ZnCdSr [P4/nmm] | HSE06 hybrid DFT | computed electronic band gap: 0.00 eV
Ba3O2S [P-3m1] | HSE06 hybrid DFT | computed electronic band gap: 3.00 eV
TaRuAgCu [Pmmm] | HISS | computed electronic band gap: 0.00 eV
Al2AuAgSe4 [I-4] | r2SCAN meta-GGA | computed electronic band gap: 1.15 eV
hexagonal BN, relaxed from P63/mmc | HSE06 hybrid DFT | computed electronic band gap: 5.48 eV; vs measured: band gap 6.5 eV (hexagonal, approximate value)
W2TaTi [F-43m] | rVV10 | computed electronic band gap: 0.00 eV
ordered In0.75Al0.25P [Pmm2] | SCAN+rVV10 | computed electronic band gap: 1.54 eV; vs measured: In0.75Al0.25P (alloy, P63mc): band gap 2.05 eV (nanostructure, 300 K, cathodoluminescence)
CuCo2Ni3 [P-3m1] | PBEsol+DMFT | computed electronic band gap: 0.00 eV
InGa4BP6 [P3m1] | HSE06 hybrid DFT | computed electronic band gap: 0.97 eV
ordered Al1.5Ga0.5SSe2 [Cm] | r²SCAN+D4 | computed electronic band gap: 2.47 eV
Rb2SnZn2Te4 [C2/m] | HSEsol | computed electronic band gap: 0.94 eV
ordered Cd0.2Hg0.4Zn0.4Se [R3m], under biaxial strain of +2.4% in the (0001) plane | HSE06 hybrid DFT | computed electronic band gap: 0.79 eV
ZnPt2Sc [I4/mmm] | HISS | computed electronic band gap: 0.00 eV
YCoNiB2 [I-4m2] | r²SCAN+rVV10 | computed electronic band gap: 0.00 eV
Cd3Se2Te [I-4m2] | HSE06 hybrid DFT | computed electronic band gap: 1.31 eV
InAsO4 [I4_1/amd] | HSE06 hybrid DFT | computed electronic band gap: 3.85 eV
LaSr2BaO4 [Cm] | DFT (PBEsol) | computed electronic band gap: 0.00 eV
ordered V2Ga0.5Al0.5N [P-6m2] | r²SCAN+SOC | computed electronic band gap: 0.00 eV
cinnabar (HgS), under uniaxial strain of +1.5% in the [0001] direction, other dimensions fixed | evGW0@r²SCAN | computed electronic band gap: 2.58 eV; vs measured: unstrained HgS (P3121): band gap 2.0 eV (red form)
Pd3W [I4/mmm], external pressure of 5 GPa | LDA (VWN) | computed electronic band gap: 0.00 eV
ZnNiHf4 [Cmmm], at the lattice parameters of Hf4PdZn | HISS | computed electronic band gap: 0.00 eV
NiTi2 [I4/mmm] | HISS | computed electronic band gap: 0.00 eV
monoclinic NiP2 | HSE06 hybrid DFT | computed electronic band gap: 1.40 eV; vs measured: band gap 0.5 eV (monoclinic, polycrystal, thermal gap extrapolated to 0 K, resistivity vs temperature)
ordered Zn0.2Cd0.8S0.4Se0.6 [R3m], under biaxial strain of +1% in the (0001) plane | AK13 | computed electronic band gap: 2.04 eV
ordered Sc2Te1.75S1.25 [C2] | HSE06 hybrid DFT | computed electronic band gap: 0.96 eV
ordered Na0.5Cs0.5SrCl3 [R3] | DFT-LDA | computed electronic band gap: 4.71 eV
In7P4As3 [R3m] | sX-LDA | computed electronic band gap: 0.43 eV
ordered Cd0.5Zn0.5Se0.25Te0.75 [P-4m2] | r2SCAN meta-GGA | computed electronic band gap: 1.24 eV
C40 VSi2 | OFR2 | computed electronic band gap: 0.00 eV; vs measured: band gap 0 eV (a metal, no gap)
Zn4SeTe3 [Cmmm] | HSE06 hybrid DFT | computed electronic band gap: 0.00 eV
In2Sc3Y2N7 [R3m], under biaxial strain of -4.5% in the (0001) plane | HSE06 hybrid DFT | computed electronic band gap: 1.24 eV
MgO [P63mc] | LDA+U | computed electronic band gap: 3.69 eV; vs measured: MgO (rock-salt, Fm-3m): band gap 7.8 eV (approximate)